First-principles data

| crystal | symmetry | system | theory | net spin moment [μB/atom] | experiment |
|---|---|---|---|---|---|
| WVS2Te2 | - | two-dimensional (2D) nanosheet | LDA | 0.00 | - |
| CoNiSi | F-43m | - | vdW-DF-cx | 0.39 | - |
| cubic Mn3AlC | Pm-3m | external pressure of 5 GPa | RPBE | 0.80 | Mn3AlC (Pm-3m) at ambient pressure: saturation moment per atom 0.756 μB |
| Bi2RuFeO6 | C2/m | - | GGA-PBEsol | 0.46 | - |
| AlCo3 | P-6m2 | at 20 GPa | GGA-PBEsol | 0.00 | - |
| orthorhombic Li2CoCl4 | Cmmm | - | PBEsol+U | 0.43 | saturation moment per atom 0.34 μB (powder, in a saturating field, 2.5 K, SQUID magnetisation at 70 kOe) |
| rhombohedral KCr4V3O12 | R-3 | - | r²SCAN | 0.80 | - |
| orthorhombic PdFePtNi | Pmmm | - | LDA (VWN) | 1.13 | - |
| GaVTe4 | P2/m | - | r2SCAN+D3(BJ) | 0.00 | - |
| CrAsSe4 | - | two-dimensional (2D) nanosheet | GGA-PBEsol | 0.34 | - |
| tetragonal KFe2As2 | I4/mmm | under uniaxial strain of -1% in the [100] direction | GGA-PBEsol | 0.28 | - |
| tetragonal Fe3CoPtNi | P4mm | +1% equibiaxial strain in (001) | LDA (VWN) | 1.77 | - |